Calculated properties

r2SCAN+U gives FeMg7Si4O16 (P-1) a cell volume per atom of 10.4 Å3/atom.
DFT-r2SCAN gives Ta3Y2Ge4 (P21/c) a cell volume per atom of 18.6 Å3/atom.
DFT-r2SCAN gives Fe4MnSi3 (Amm2) a cell volume per atom of 11.6 Å3/atom.
DFT-r2SCAN gives Zr36H (P3m1) (spin-paired calculation) a cell volume per atom of 23.0 Å3/atom.
DFT-r2SCAN gives HfZrSeS5 (Pm) a cell volume per atom of 22.1 Å3/atom.
DFT-r2SCAN gives GaSc (Pm-3m) a cell volume per atom of 18.6 Å3/atom. As measured, GaSc (Cmcm) has a volume of 19.98 Å³/atom (diffraction).
r2SCAN+rVV10 gives ZrHf3O8 (I-42m) a cell volume per atom of 11.0 Å3/atom.
DFT-r2SCAN predicts that 4H-RhBaO3 has a cell volume per atom of 13.8 Å3/atom. In the lab, RhBaO3 (P63/mmc) shows a volume of 13.78 Å³/atom (diffraction).